Calculated properties

formula & space group & system & theory & remark & result & measured \\
\hline
Sn2Pd3Co3 & R3m, #160 & - & DFT-LDA & - & average DOS within approximately ±0.2 eV of the Fermi level 1.062 states/eV per atom; spin polarization near EF -56.32 %; largest atomic spin magnetic moment 1.582 Bohr magnetons & - \\
AlGaNSb & R3m, #160 & - & r2SCAN+rVV10 & - & average DOS within approximately ±0.2 eV of the Fermi level 0.233 states/eV per atom & - \\
ZrWS3Se & P3m1, #156 & - & optB88-vdW & doubtful & average DOS within approximately ±0.2 eV of the Fermi level 0.209 states/eV per atom & - \\
CoRhRuTa & Pmmm, #47 & [010] axis strained uniaxially by +1.5% & r²SCAN & - & average DOS within approximately ±0.2 eV of the Fermi level 0.814 states/eV per atom; average Fermi velocity 4.026 10⁵ m/s & - \\
NbTi5 & Pmmm, #47 & - & optB88-vdW & doubtful: it relaxed to a cell whose proportions differ from the given one's by over 8% & average DOS within approximately ±0.2 eV of the Fermi level 1.865 states/eV per atom & - \\
FeCl2 & R-3m, #166 & - & rev-vdW-DF2 & - & average DOS within approximately ±0.2 eV of the Fermi level 0.806 states/eV per atom; average Fermi velocity 1.494 10⁵ m/s; spin polarization near EF -100 %; largest atomic spin magnetic moment 3.498 Bohr magnetons & ordered moment = 4.5 μB (for Fe, neutron diffraction) \\
NiPt2Co & Pmmm, #47 & -1.5% equibiaxial strain in (100) & revPBE & - & average DOS within approximately ±0.2 eV of the Fermi level 1.127 states/eV per atom; average Fermi velocity 3.241 10⁵ m/s; spin polarization near EF -52.89 %; largest atomic spin magnetic moment 1.901 Bohr magnetons & - \\
NbTiO4 & I-4m2, #119 & +2.25% shear deformation between [100] and [001] & GGA-PBEsol & - & average DOS within approximately ±0.2 eV of the Fermi level 0.581 states/eV per atom; spin polarization near EF 53.45 %; largest atomic spin magnetic moment 0.294 Bohr magnetons; strain energy 0.529 meV per atom; τ 0.663 GPa & - \\
Ag4SrPSb & R3m, #160 & - & GGA-PBE & - & average DOS within approximately ±0.2 eV of the Fermi level 0.155 states/eV per atom & - \\
HoAs & Fm-3m & +3% biaxial strain in the (110) plane & GGA-PBE & not the ground state; doubtful & average DOS within approximately ±0.2 eV of the Fermi level 8.583 states/eV per atom; spin polarization near EF -97.23 % & - \\
ScB3N4 & P-6m2 & - & DFT-LDA & - & average DOS within approximately ±0.2 eV of the Fermi level 0.169 states/eV per atom & - \\
TaC & P63/mmc & - & GGA-PBE & - & average DOS within approximately ±0.2 eV of the Fermi level 0.445 states/eV per atom & - \\
B1-MoN & Fm-3m & - & r²SCAN & - & average DOS within approximately ±0.2 eV of the Fermi level 0.842 states/eV per atom; average Fermi velocity 5.962 10⁵ m/s; ΔE relative to P63mc 432.9 meV per atom & - \\
VBC & P-6m2, #187 & +2.4% equibiaxial strain in (11-20) & DFT-LDA & - & average DOS within approximately ±0.2 eV of the Fermi level 0.616 states/eV per atom; average Fermi velocity 4.003 10⁵ m/s; strain energy 10.02 meV per atom; mean biaxial stress (tension positive) 9.578 GPa & - \\
Zn3CTe & P3m1, #156 & in the Zn3CSe lattice & GGA-PBEsol & - & average DOS within approximately ±0.2 eV of the Fermi level 0.171 states/eV per atom & - \\
ordered NbW0.75Mo0.25 & Pm, #6 & ε_biax = -4.5% in the (001) plane, all other strains zero & GGA-PBE & - & average DOS within approximately ±0.2 eV of the Fermi level 0.535 states/eV per atom; strain energy 124.7 meV per atom; mean biaxial stress (tension positive) -29.12 GPa & - \\
SnSi2 & Fm-3m, #225 & - & r²SCAN & - & average DOS within approximately ±0.2 eV of the Fermi level 0.543 states/eV per atom; average Fermi velocity 11.67 10⁵ m/s; ΔE relative to P-3m1 685.0 meV per atom & - \\
PbSnSbBi & R3m, #160 & - & AM05 & doubtful: it relaxed to a cell whose proportions differ from the given one's by over 8% & average DOS within approximately ±0.2 eV of the Fermi level 0.231 states/eV per atom; average Fermi velocity 6.486 10⁵ m/s & - \\
Ni4PdAuMn2 & Pmmm, #47 & - & GGA-PBEsol & - & average DOS within approximately ±0.2 eV of the Fermi level 0.864 states/eV per atom; spin polarization near EF -20.40 %; largest atomic spin magnetic moment 3.489 Bohr magnetons & - \\
In3Ni2 & P-3m1, #164 & - & GGA-PBE & - & average DOS within approximately ±0.2 eV of the Fermi level 0.357 states/eV per atom & - \\
Ge2Sc2Te5 & R3m, #160 & - & r2SCAN+rVV10 & - & average DOS within approximately ±0.2 eV of the Fermi level 0.187 states/eV per atom & - \\
V2Ti3N5 & R-3m, #166 & - & AM05 & doubtful & average DOS within approximately ±0.2 eV of the Fermi level 0.516 states/eV per atom & - \\
HfTiIr2Si4 & Pm & at 6 GPa & r²SCAN & - & average DOS within approximately ±0.2 eV of the Fermi level 0.486 states/eV per atom & - \\
InBAsP & Pmm2, #25 & - & GGA-PBE & doubtful & average DOS within approximately ±0.2 eV of the Fermi level 0.081 states/eV per atom & - \\
B2 W0.5Mo0.5 & - & initial symmetry P4/mmm & r²SCAN & - & average DOS within approximately ±0.2 eV of the Fermi level 0.475 states/eV per atom; energy per atom referenced to the CsCl-type structure 3.20 meV per atom & - \\
IrSi2 & Fm-3m, #225 & [001] axis strained uniaxially by +2.4% & AM05 & - & average DOS within approximately ±0.2 eV of the Fermi level 0.339 states/eV per atom; average Fermi velocity 8.066 10⁵ m/s & - \\
InNi2Sb & Immm, #71 & - & GGA-PBE & - & average DOS within approximately ±0.2 eV of the Fermi level 0.555 states/eV per atom; average Fermi velocity 4.816 10⁵ m/s & - \\
CrMgPBr & Pmm2, #25 & +1.5% shear deformation between [010] and [001] & DFT-LDA & - & average DOS within approximately ±0.2 eV of the Fermi level 0.372 states/eV per atom; average Fermi velocity 3.061 10⁵ m/s; spin polarization near EF 99.73 %; largest atomic spin magnetic moment 3.592 Bohr magnetons; strain energy 0.228 meV per atom; τ 0.206 GPa & - \\
Mo4Cr2NbHf & P4/mmm, #123 & - & AM05 & doubtful: the average over energy may be far from the value at the Fermi level itself, and can even change the other way & average DOS within approximately ±0.2 eV of the Fermi level 0.693 states/eV per atom & - \\
Pd2AgGe & Fm-3m, #225 & in the LiPd2Ge lattice & r²SCAN & - & average DOS within approximately ±0.2 eV of the Fermi level 0.353 states/eV per atom; average Fermi velocity 9.433 10⁵ m/s & - \\
Cu2OSe & C2, #5 & - & GGA-PBE & - & average DOS within approximately ±0.2 eV of the Fermi level 0.418 states/eV per atom; average Fermi velocity 4.820 10⁵ m/s & - \\
ordered AuIn0.5Al1.5 & Fmm2, #42 & - & GGA-PBE & - & average DOS within approximately ±0.2 eV of the Fermi level 0.353 states/eV per atom & - \\